Calculated properties

| formula | symmetry | case | functional | remark | result | observed |
|---|---|---|---|---|---|---|
| SrMgO2 | R-3m | - | SevenNet-l3i5 (machine-learned potential) | - | E_f -2.51 eV/atom | - |
| Pb3ZrHf2O9 | Cmmm | - | LAK | doubtful: it includes the strain energy of another functional's geometry | E_f -2.88 eV/atom | - |
| Cu3ScSe3 | R-3, rhombohedral | at 5 GPa | vdW-DF | - | electron effective mass 0.98 m_0 | - |
| VCoSi | F-43m | - | DFT (PBEsol) | - | lowest optical phonon frequency at Γ (imaginary shown as negative) 307.6 cm^-1; optical birefringence (extraordinary minus ordinary) 0.000 | - |
| InS | P-6m2, hexagonal | - | DFT-LDA | without LO-TO splitting | highest phonon wavenumber at q = 0 (without LO–TO splitting) 299 cm^-1 | InS (Pnnm): highest zone-centre phonon 317.6 cm⁻¹ (single crystal, 300 K, Raman scattering) |
| Ag6AuPd | P4/mmm, tetragonal | -2.4% biaxial strain in the (001) plane, other dimensions held | r2SCAN meta-GGA | - | nearest-neighbor distance averaged over all atoms 2.817 Å; shortest Pd–X distance (X in the first shell) 2.817 Å; maximum first-shell bond length around palladium 2.828 Å | - |
| CHfN2Ti2 | P-3m1, trigonal | - | PET-OMat-S (machine-learned potential) | - | V/N 10.6 Å³/atom | - |
| GeO7Sc2Si | Cm, monoclinic | +0.8% biaxial strain in the (001) plane | PET-OMat-S (machine-learned potential) | - | V/N 12.4 Å³/atom | - |
| C2HgMgO6 | R-3, rhombohedral | - | DFT (PBE) | doubtful | directional harmonic mean hole mass ⟨1/mh*⟩⁻¹ 2.576 m_0 | - |
| GaN5Sc2Y2 | R3m, rhombohedral | -3% biaxial strain in the (0001) plane | DFT (PBEsol) | - | V/N 11.5 Å³/atom | - |
| Br4GaLi | Cmmm, orthorhombic | - | SevenNet-0+D3(BJ) (machine-learned potential) | - | lowest optical phonon frequency at Γ (imaginary shown as negative) -112.2 cm^-1 | - |
| Ge2Ni10Pr | P4/nmm, tetragonal | - | DFT (PBE) | - | V/N 12.8 Å³/atom | - |
| GdNaSSe | R3m, rhombohedral | - | DFT (PBEsol) | - | V/N 24.0 Å³/atom | - |
| Ga2AlP3 | Cm | Cm order with 44% unlike pairs | PBE0@PBE | - | calculated electronic band gap 2.83 eV | - |
| Cd2S2SeZn | Imm2, orthorhombic | +2% uniaxial strain along [100] | PET-OMat-S (machine-learned potential) | - | strain energy 1.738 meV atom⁻¹; uniaxial tensile stress (negative in compression) 1.091 GPa | - |
| C4GeSi5 | I-4, tetragonal | +1% biaxial strain in the (001) plane, other dimensions held | vdW-DF-cx | - | calculated electronic band gap 0.87 eV | - |
| SiBr3 | C2/m | - | r2SCAN+D3(BJ) | without LO-TO splitting | highest phonon wavenumber at q = 0 (without LO–TO splitting) 554 cm^-1 | - |
| Be2Ta | Fd-3m, cubic | at 9 GPa | SevenNet-l3i5 (machine-learned potential) | - | V/N 11.1 Å³/atom | - |
| AlAsInP | P3m1, trigonal | -0.8% biaxial strain in the (0001) plane | r2SCAN meta-GGA | - | calculated lowest direct band-gap energy E_dir 1.125 eV | - |
| Mn2O7SiW | Cm, monoclinic | - | DFT (PBEsol) | - | largest atomic spin magnetic moment 4.382 μ_B | - |
| LiO3Ta | C2/c, monoclinic | -1% biaxial strain in the (100) plane | DFT (PBE) | - | calculated lowest direct band-gap energy E_dir 4.168 eV | unstrained LiO3Ta (R3c): smallest direct gap 4.9 eV (298 K) |
| AsInPd5 | P4/mmm, tetragonal | - | DFT (PBE) | - | cell length a 4.051 Å; unit cell dimension c 7.083 Å; density ρ 10.31 g/cm3; nearest-neighbor distance averaged over all atoms 2.618 Å; shortest As–X distance (X in the first shell) 2.519 Å; maximum first-shell bond length around arsenic 2.519 Å | a = 3.966, c = 6.931 Å (tetragonal) |
| zinc-blende GeSi | - | +0.8% biaxial strain in the (110) plane | MS2 | - | V/N 21.7 Å³/atom | - |
| Cs2Ni2O7Sb2 | P-3m1, trigonal | - | PBE+U | - | E_f -1.48 eV/atom | - |